Calculations on the (110) surface of VNbO4 (I41md) (9.4 Å film) with r²SCAN+rVV10 yield a net magnetic moment of 0.33 μB/atom. With PBE, we obtain for a (0001) film of Pb (about 12 Å thick, with Li for the outermost Pb) a work function of 3.19 eV. With PBE, we obtain for the neutral Vac_Zn defect in ordered Mg0.5Zn0.5O (P-4m2) (32-atom cell) a calculated widest gap near the Fermi level of 2.039 eV and a calculated gap between filled and empty levels of 0.000 eV. Experimentally, Mg0.5Zn0.5O (alloy, P63mc) has a band gap of 4.5 eV (film). Calculations on ordered MgCd0.5Zn0.5SO (Pm) with PBEsol yield a formation energy of -1.46 eV/atom.